First-principles data

r2SCAN meta-GGA run on CdPbSeTe (R3m), +3% uniaxial strain along [11-20] finished: cell volume per atom = 29.0 Å^3/atom
PBE+U run on GdAu2Sb2 (P21/m) finished: cell volume per atom = 25.2 Å^3/atom
DFT (PBEsol) run on Se₄TiZr, two-dimensional crystal finished: unit-cell parameter a = 3.608 Å, lattice parameter b = 6.254 Å, mean nearest-neighbour distance = 2.575 Å, vertical height h between the lowest and highest atoms = 3.182 Å, d_min(Ti–first shell) = 2.559 Å, largest Ti–ligand distance in the first coordination shell = 2.560 Å
MACE-MPA-0 (machine-learned potential) run on AlGa₂O₆Sc (P6̄m2) finished: stiffness matrix element C44 = 78.68 GPa, Poisson's ratio (Voigt–Reuss–Hill average) = 0.350, longitudinal sound speed in the polycrystalline material = 7.253 km/s, transverse elastic wave velocity in the polycrystal = 3.482 km/s, Debye temperature from elastic wave velocities = 525.5 K
PET-OMat-S (machine-learned potential) run on WNb3Mo2C3 (P3m1) finished: min. optical phonon freq. at Γ (imag. as negative) = 55.76 1/cm
DFT (PBEsol) run on PbCdTe2 (R-3m) finished: cell volume per atom = 30.1 Å^3/atom
DFT-LDA run on open-framework Si (Si24) (Cmcm) finished: longitudinal sound speed in the polycrystalline material = 8.168 km/s, transverse elastic wave velocity in the polycrystal = 4.652 km/s, Debye temperature from elastic wave velocities = 557.1 K [experiment: Si (Fd-3m): transverse speed of sound = 5.32 km/s (298 K, quasi-isotropic), Debye temperature = 640 K; Si (cubic, Fd-3m): longitudinal speed of sound = 9 km/s]
DFT (PBEsol) run on Al₅C₆Ga₅N₂ (P3m1) finished: calculated E_gap = 0.64 eV
r2SCAN meta-GGA run on orthorhombic Ca₂Si, -3% uniaxial strain along [010] finished: elastic strain energy = 4.887 meV atom⁻¹, uniaxial tensile stress (negative in compression) = -1.867 GPa
r2SCAN meta-GGA run on Mo₂Si₆W (C222), +2% uniaxial strain along [100] finished: elastic strain energy = 6.314 meV atom⁻¹, uniaxial tensile stress (negative in compression) = 7.429 GPa
DFT (PBEsol) run on AuInSb₂ (P4̄m2) finished: cell volume per atom = 31.5 Å^3/atom
r2SCAN meta-GGA run on rutile HfO₂ (P4₂/mnm) finished: calculated minimum vertical band gap = 4.416 eV [experiment: HfO2 (monoclinic, P21/c): smallest direct gap = 5.61 eV (powder, 300 K, diffuse reflectance)]